{"compound": "TaS2H", "space_group": "R3m, No. 160", "system": "atomically thin sheet, 1L nanosheet", "method": "DFT-LDA", "electron affinity (EA) [eV]": 4.28}
{"compound": "W2NbC3", "space_group": "P-6m2, No. 187", "system": "B substituting for C (B_C) (next to 6 W), site fraction 1/12", "method": "N12", "substitutional energy [eV]": 0.70}
{"compound": "Ir5Nb3", "space_group": "Amm2, No. 38", "method": "PET-OMat-S (machine-learned potential)", "mean atomic volume [Å^3/atom]": 15.7}
{"compound": "MnAl", "space_group": "P4/mmm", "method": "HISS", "N(E) within ~0.4 eV of EF [states/eV per atom]": 0.361, "spin polarization near the Fermi level [%]": -50.63, "maximum spin magnetic moment on a single atom [μ_B]": 3.698, "experiment": "MnAl (τ, P4/mmm): ordered moment 1.94 μB (for Mn)"}
{"compound": "Sn3Ge4Si5", "space_group": "Pm, No. 6", "system": "Pb substituting for Si (Pb_Si) (site 3 of 5), site fraction 1/10", "method": "DFT-LDA", "remark": "doubtful: it includes the strain energy of another functional's geometry", "substitutional energy [eV]": 0.69}
{"compound": "Ga3PdPt2Mg3", "space_group": "P-62m, No. 189", "method": "SevenNet-0 (machine-learned potential)", "remark": "doubtful: it relaxed to a cell whose proportions differ from the given one's by over 8%; without LO-TO splitting", "ω_max(Γ) [cm⁻¹]": 228}
{"compound": "IrGe4", "space_group": "P3121, No. 152", "system": "Sn substituting for Ge (Sn_Ge) (site 2 of 3), site fraction 1/24", "method": "DFT-LDA", "N(E) within ~0.4 eV of EF [states/eV per atom]": 0.237}
{"compound": "Mg3Cd2Zn3S8", "space_group": "Pm", "system": "Ga substituting for Mg (site 3 of 3), 1 in 6", "method": "PET-OMat-S (machine-learned potential)", "substitutional energy [eV]": 2.22}
{"compound": "ordered PtS0.2Se1.6Te0.2", "space_group": "P3m1, No. 156", "system": "neutral antisite Se on the Pt sublattice (Se_Pt) (site 1 of 5), simulation box of 45 atoms", "method": "rVV10", "N(E) within ~0.4 eV of EF [states/eV per atom]": 0.309}
{"compound": "Ba2N2Cl", "space_group": "C2/c, No. 15", "method": "r²SCAN", "ρ [g/cc]": 4.755, "average nearest-neighbor distance [Å]": 2.187, "unit-cell parameter a [Å]": 15.56, "b lattice parameter [Å]": 4.331, "cell length c [Å]": 7.154, "cell angle beta (conventional cell) [deg]": 101.6}
{"compound": "Ag8Pd3", "space_group": "C2/m, No. 12", "method": "EAM (force field)", "remark": "without LO-TO splitting", "ω_max(Γ) [cm⁻¹]": 182}
{"compound": "Co4NbTi5", "space_group": "P4/mmm, No. 123", "method": "BEEF-vdW", "net magnetization [Bohr magnetons per atom]": 0.32}
{"compound": "Cu2HgGeSTe3", "space_group": "Cm", "system": "(010) surface, 8.5 Å film", "method": "PET-MAD-S 1.6 (machine-learned potential)", "surface energy [J/m2]": 0.39}
{"compound": "ZrRb2Br6", "system": "(111) surface slab, roughly 12 angstroms thick, using the ordered phase's crystallographic axes, outermost rubidium atoms replaced by cesium", "method": "GGA-PBEsol", "calculated lowest direct band-gap energy E_dir [eV]": 2.776}
{"compound": "Al2CaO4", "space_group": "P21/m, No. 11", "system": "Sc substituting for Ca (Sc_Ca), site fraction 1/4", "method": "GGA-PBEsol", "substitutional energy [eV]": 1.73}
{"compound": "AgPd4O8", "space_group": "C2/m, No. 12", "system": "(110) surface plane, d_slab = 10.4 Å", "method": "HSE", "remark": "doubtful: it includes the strain energy of another functional's geometry", "surface energy [J/m2]": 0.99}
{"compound": "Fe6V7", "space_group": "R-3m, No. 166", "system": "(10-11) surface plane, d_slab = 4.0 Å", "method": "GGA-PBEsol", "remark": "doubtful", "surface energy [J/m2]": 3.38}
{"compound": "Sn3InTi12", "space_group": "Pmmm, No. 47", "system": "neutral vacant Ti site (Va_Ti) (site 3 of 5), 32-atom simulation cell, with respect to the elemental phases", "method": "r2SCAN+SOC", "energy of formation [eV]": 1.82}
{"compound": "Co2NiSe4", "space_group": "C2/m, No. 12", "system": "(010) surface plane, d_slab = 5.3 Å", "method": "PBEsol+DMFT", "largest lasting magnetic moment of any d shell in the paramagnetic regime [μ_B]": 0.538, "maximum equal-time d-shell moment [μ_B]": 1.534, "m*/m_band": 1.750}
{"compound": "AuCu2Zn", "space_group": "I4/mmm", "method": "GGA-PBEsol", "remark": "without LO-TO splitting", "ω_max(Γ) [cm⁻¹]": 208}
{"compound": "Au3Ba6Sb2As", "space_group": "Immm, No. 71", "method": "HSE", "mean nearest-neighbour (NN) distance of arsenic for a coordination number of 8 [Å]": 3.467}
{"compound": "Mn2Ni4Zn3", "space_group": "C2/m", "method": "GGA-PBEsol", "net magnetization [Bohr magnetons per atom]": 0.84}
{"compound": "MgCd2ZnSe4", "space_group": "P-42m", "system": "neutral Zn vacancy, 32-atom cell", "method": "mBEEF", "remark": "doubtful: the moment doesn't fit the electron count, so bands are partly filled on this k-mesh", "net spin magnetization integrated over the cell [μ_B]": 1.884, "maximum spin magnetic moment on a single atom [μ_B]": 0.213}
{"compound": "Cu3Au-type Ir3Ti", "system": "(311) surface plane, d_slab = 6.9 Å", "method": "DFT-LDA", "remark": "doubtful: it includes the strain energy of another functional's geometry", "surface energy [J/m2]": 3.55}
{"compound": "ZrLi2O3", "space_group": "Cmmm, No. 65", "system": "(010) surface plane, d_slab = 4.7 Å", "method": "HSE12s", "calculated lowest direct band-gap energy E_dir [eV]": 6.082, "experiment": "bulk ZrLi2O3 (C2/c): smallest direct gap 5.5 eV (powder, UV-vis diffuse reflectance)"}
{"compound": "V2TaGe6", "space_group": "C222, No. 21", "method": "GGA-PBEsol", "mean atomic volume [Å^3/atom]": 14.8}
{"compound": "Ni6FeCr", "space_group": "P4/mmm, No. 123", "system": "Au substituting for Ni (Au_Ni) (next to 2 Cr, 2 Fe and 8 Ni), site fraction 1/24", "method": "GGA-PBEsol", "substitutional energy [eV]": 0.77}
{"compound": "tetragonal scheelite VBiO4", "method": "GGA-PBEsol", "formation energy per atom [eV per atom]": -2.02}
{"compound": "ordered Ba0.8Ca0.2Te", "system": "(11-20) surface slab, parent-cubic {110} orientation, thickness of about 10 Å, with replacement of the outermost barium by lead", "method": "HISS", "ionization potential (IP) [eV]": 5.65}
{"compound": "ZnTi10Sb5", "space_group": "C2, No. 5", "system": "neutral vacant Sb site (Va_Sb) (next to 10 Ti), 32-atom simulation cell, with respect to the elemental phases", "method": "DFT-LDA", "remark": "doubtful: it includes the strain energy of another functional's geometry", "energy of formation [eV]": 4.57}
{"compound": "Nb2CaO6", "space_group": "C2/m, No. 12", "system": "(010) surface plane, d_slab = 5.7 Å", "method": "r²SCAN", "ionization potential (IP) [eV]": 6.77}
{"compound": "GaNiLa2Si2", "space_group": "Imm2, No. 44", "system": "(100) surface plane, d_slab = 8.3 Å", "method": "HSE", "work function Φ [eV]": 3.23}